Calculated properties

| Crystal | Symmetry | Case | Method | Result | measured |
|---|---|---|---|---|---|
| Fe4Li2S7 | P1, triclinic | compare: mixture | DFT (PBE) | volume in PBE 20.27 Å³ per atom; formation energy in PBE -0.536 eV per atom; largest moment on an atom in PBE 2.99 μB | - |
| TcReB4 | Pmmn, orthorhombic | compare: mixture | DFT (PBE) | volume in PBE 9.10 Å³ per atom; formation energy in PBE -0.444 eV per atom | - |
| TlPb2CmTe4 | I4/mmm, tetragonal | compare: mixture | DFT (PBE) | volume in PBE 35.44 Å³ per atom; formation energy in PBE -0.654 eV per atom; largest moment on an atom in PBE 6.73 μB | - |
| Gd(OH)3 (gadolinium(III) hydroxide) | P2_1, monoclinic | compare: structure | DFT (PBE) | volume in PBE 9.74 Å³ per atom; formation energy in PBE -1.883 eV per atom; largest moment on an atom in PBE 6.84 μB | Gd(OH)3 (P63/m): volume 9.00 Å³/atom (diffraction) |
| Fe4KSe4 | Amm2, orthorhombic | compare: mixture | DFT (PBE) | volume in PBE 23.83 Å³ per atom; formation energy in PBE -0.444 eV per atom; largest moment on an atom in PBE 2.73 μB | - |
| LuPbO2F | Pnma, orthorhombic | compare: mixture | DFT (PBE) | volume in PBE 17.15 Å³ per atom; formation energy in PBE -2.675 eV per atom | - |
| RhLiSiO4 | Imma, orthorhombic | compare: mixture | DFT (PBE) | volume in PBE 9.93 Å³ per atom; formation energy in PBE -1.889 eV per atom | - |
| TiAgNaF6 | P-31c, trigonal | compare: mixture | DFT (PBE) | volume in PBE 15.35 Å³ per atom; formation energy in PBE -2.759 eV per atom | - |
| Ru3LaB2 | P6/mmm, hexagonal | compare: mixture | DFT (PBE) | volume in PBE 13.72 Å³ per atom; formation energy in PBE -0.397 eV per atom | volume 13.63 Å³/atom (diffraction) |
| Au3AsSe3 | R3c | compare: mixture | DFT (PBE) | volume in PBE 25.14 Å³ per atom; formation energy in PBE -0.067 eV per atom | - |
| LiCaRhCl6 | P-31c | compare: mixture | DFT (PBE) | volume in PBE 23.03 Å³ per atom; formation energy in PBE -1.483 eV per atom | - |
| Cu2NiC3N3 | Cmc2_1, orthorhombic | compare: elements | DFT (PBE) | volume in PBE 11.89 Å³ per atom; formation energy in PBE 0.507 eV per atom; largest moment on an atom in PBE 0.77 μB | - |